First-principles data

Crystal & Space group & Functional & Computed band gap [eV] & observed \\
\hline
Zr$_2$InN & P6$_3$/mmc & r²SCAN & 0.00 & - \\
LiBiS$_2$ & Pnma & G0W0 with spin-orbit coupling & 2.22 & - \\
HfZnGeSi & P4/nmm & r²SCAN & 0.00 & - \\
TiNb$_3$Hg & I4mm & r2SCAN+rVV10 & 0.00 & - \\
Ba$_3$NbCuAs$_4$ & P2$_1$/m & HSE06 & 0.99 & - \\
Rb$_2$Pb$_2$O$_3$ & R32 & HSE06 & 2.37 & - \\
CsBiO2 & Pma2 & DD-r2SCANH with spin-orbit coupling & 3.60 & - \\
Rb2SSeTe & Cm & HSE06 & 1.56 & - \\
SrH$_2$ & Fm-3m & HSE06 & 1.77 & - \\
K$_2$NaBAs$_2$ & Immm & HSE06 & 1.40 & - \\
Cu2SiS3 & Cmc21 & HSE06 & 2.50 & Cu2SiS3 (phase not stated): band gap = 2.56 eV \\
Cs2BaHg2F4 & C2/m & HSE06 & 1.65 & - \\
chalcopyrite CuGaS$_2$ & - & DD-r2SCANH with spin-orbit coupling & 2.23 & band gap = 2.43 eV (chalcopyrite, 300 K) \\
CaPb2Cl6 & Immm & HSE06 & 4.74 & - \\
CdF$_2$·2H$_2$O & C2/m & HSE06 & 5.91 & - \\
Cs$_2$MgSiO$_4$ & Cmc2$_1$ & DD-r2SCANH with spin-orbit coupling & 7.64 & - \\
GaTeCl & Cmc2$_1$ & HSE06 & 3.06 & - \\
Na$_2$Ca(O$_2$)$_2$ & C2/m & r2SCAN+rVV10 & 2.92 & - \\
MgIn$_2$O$_4$ & Imma & HSE06 & 2.97 & - \\
La$_2$Ti$_2$O$_7$ pyrochlore & - & HSE06 & 4.43 & La2Ti2O7 (monoclinic perovskite, P21): band gap = 3.8 eV \\
NaAuTe & P63/mmc & HSE06 & 0.00 & - \\
LaInH$_6$ & R-3 & r2SCANh & 2.73 & - \\
Be$_5$Te$_3$Se$_2$ & I-4m2 & HSE06 & 2.62 & - \\
Cs$_2$ThO$_3$ & Cmc2$_1$ & HSE06 & 4.00 & - \\
K$_3$AlO$_3$ & C2/m & HSE06 & 4.60 & - \\
RaBaN2H2 & P21/m & HSE06 & 2.06 & - \\
cotunnite-type SnCl2 & Pnma & rev-vdW-DF2 & 2.63 & band gap = 3.9 eV (300 K, diffuse reflectance) \\
ZnIn$_2$Se$_4$ & I-4 & r2SCAN+rVV10 & 1.47 & band gap = 1.82 eV (defect chalcopyrite, photoelectric) \\
La$_2$W$_3$O$_{12}$ & Pbcn & r²SCAN & 5.17 & - \\
RbSbF$_6$ & R-3 & HSE06 & 7.75 & - \\
Li$_2$MgSnS$_4$ & I-4 & HSE06 & 3.62 & - \\
Ti$_3$Se$_4$ & C2/m & r²SCAN & 0.00 & band gap = 0 eV (metallic, no gap) \\